At the r²SCAN+D3(BJ) level, Ga2Al2NP3 [Pm] (remark: doubtful: it includes the strain energy of another functional's geometry) shows a formation energy of -0.6 eV per atom. At the vdW-DF-cx level, Tl3PBr6 [Fm-3m] shows a formation energy of -0.9 eV per atom. At the SevenNet-l3i5 (machine-learned potential) level, RhCu2Al3 [Fmm2] shows a formation energy of -0.4 eV per atom. At the GGA-PBE level, a 2D sheet of TaMoTe4 shows a formation energy of -0.3 eV per atom. At the GGA-PBEsol level, Na2ScBiSb [P4/nmm] shows a formation energy of -0.2 eV per atom. According to MACE-MPA-0 (machine-learned potential), Ag3In4 [I4/mmm] has a formation energy of 0.0 eV per atom. According to LDA, CoCuGa6 [P-6m2] (remark: doubtful: it includes the strain energy of another functional's geometry) has a formation energy of 0.0 eV per atom. At the GGA-PBE level, Sn5GeSi4 [Imm2] shows a formation energy of 0.1 eV per atom. According to LDA, Re2Se3Te [P3m1] (remark: doubtful: it includes the strain energy of another functional's geometry) has a formation energy of 0.0 eV per atom. According to LDA, ScP2S4Br [P4/mmm] (remark: doubtful: it includes the strain energy of another functional's geometry) has a formation energy of -0.6 eV per atom. According to GGA-PBE, BaAu4Bi2 [R-3m] has a formation energy of -0.3 eV per atom. At the MACE-MPA-0 (machine-learned potential) level, 1T-PtSe2 [P-3m1] (remark: doubtful: it includes the strain energy of another functional's geometry) shows a formation energy of -0.3 eV per atom. According to r²SCAN+D3(BJ), Al2SeS [P-3m1] (remark: doubtful: it includes the strain energy of another functional's geometry) has a formation energy of -0.9 eV per atom. According to PBE+D3(BJ), TaWMo2S8 [P3m1] has a formation energy of -1.0 eV per atom. Measurements on MoN (phase not stated) find a formation enthalpy of -17 kcal/mol. At the GGA-PBEsol level, B1-MoN [Fm-3m] shows a formation energy of -0.2 eV per atom. When GaN (P63mc) is measured, the formation enthalpy is -160 kJ/mol (298 K, thermochemical tables). At the LDA level, zinc-blende GaN [F-43m] shows a formation energy of -0.8 eV per atom.